Computed values

According to DFT-PBEsol, Sn2Ge3Si3 (Cm) has a volume per atom of 24.4 Å³/atom. At the DFT-PBEsol level, A15 Mo3Ga (Pm-3n) (-1.2% biaxial strain in the (110) plane) shows a volume per atom of 14.6 Å³/atom. Experimentally, unstrained Mo3Ga (Pm-3n) has a volume of 15.06 Å³/atom (40 K, diffraction). At the PW91 level, D022 vanadium trialuminide shows a volume per atom of 14.7 Å³/atom. According to DFT-PBEsol, Ga3AlN2P2 (P3m1) ((11-20) in-plane biaxial strain of -2%) has a volume per atom of 15.1 Å³/atom. At the PET-OMAD-S (machine-learned potential) level, HfTiN2 (P4/mmm) ((001) in-plane biaxial strain of +2%) shows a volume per atom of 10.8 Å³/atom. At the DFT-PBEsol level, ScMn2AlC (P4/mmm) (spins alternating (110) planes) shows a volume per atom of 12.8 Å³/atom. At the PBEsol+D3(BJ) level, Zn2SSe (P3m1) shows a volume per atom of 20.2 Å³/atom. At the DFT-PBEsol level, TaCrMo2P4 (Pmm2) shows a volume per atom of 14.0 Å³/atom. At the PET-OMat-S (machine-learned potential) level, Zr3TiN4 (R-3m) shows a volume per atom of 11.5 Å³/atom. According to PBE+U, BST50 (BaSrTi2O6) (Amm2) (remark: doubtful) has a volume per atom of 12.8 Å³/atom. According to DFT-r2SCAN, MoPt2-type VPt2 ((100) in-plane biaxial strain of +2.4%) has a volume per atom of 14.9 Å³/atom. In the lab, unstrained VPt2 (Immm) shows a volume of 14.39 Å³/atom (diffraction). At the DFT-PBE level, Ru2Ni2GeSi (P-6m2) shows a volume per atom of 12.6 Å³/atom. According to DFT-PBEsol, wurtzite zinc sulphide (initial structure: wurtzite) has a volume per atom of 19.2 Å³/atom. When it is measured, the volume is 19.81 Å³/atom (diffraction). At the PET-MAD-S 1.6 (machine-learned potential) level, CdZnSi (P-6m2) (at a pressure of 12 GPa) shows a volume per atom of 16.2 Å³/atom. According to rigid-ion Morse (force field), BaCaTi2O6 (Fm-3m) (+1.2% biaxial strain in the (001) plane) has a volume per atom of 12.3 Å³/atom. At the PET-OMat-S (machine-learned potential) level, Sr2ZrTiO6 (P4/mmm) (P4/mmm configuration, 67% heteroatomic pairs) shows a volume per atom of 13.4 Å³/atom. According to DFT-PBEsol, ZrTiSi4 (Amm2) ((001) in-plane biaxial strain of +1.2%) has a volume per atom of 15.4 Å³/atom. According to DFT-PBE, InGaAl2Sb4 (Pmm2) (at a pressure of 4 GPa) has a volume per atom of 29.5 Å³/atom. At the MACE-MPA-0+D3(BJ) (machine-learned potential) level, CdInAlO4 (R3m) (at a pressure of 6 GPa) shows a volume per atom of 12.0 Å³/atom. According to GFN1-xTB (tight binding), Ga4PN3 (P-43m) (at a pressure of 5 GPa) has a volume per atom of 14.5 Å³/atom. According to SevenNet-0 (machine-learned potential), germanium (Ge) (Ia-3) (at a pressure of 1 GPa) has a volume per atom of 21.4 Å³/atom. In experiments on Ge (Fd-3m) at ambient pressure, the volume is 22.63 Å³/atom (298 K, diffraction). According to EAM (force field), TiAl2 (Cmmm) ((001) in-plane biaxial strain of -3.6%) has a volume per atom of 16.1 Å³/atom. Experimentally, unstrained TiAl2 (Cmmm) has a volume of 16.09 Å³/atom (diffraction). At the DFT-PBE level, Zn3Ge2 (P4/mbm) (at 4 GPa) shows a volume per atom of 17.1 Å³/atom. At the DFT-r2SCAN level, Ga3AsP2O12 (C2) (+1.6% biaxial strain in the (100) plane) shows a volume per atom of 13.4 Å³/atom.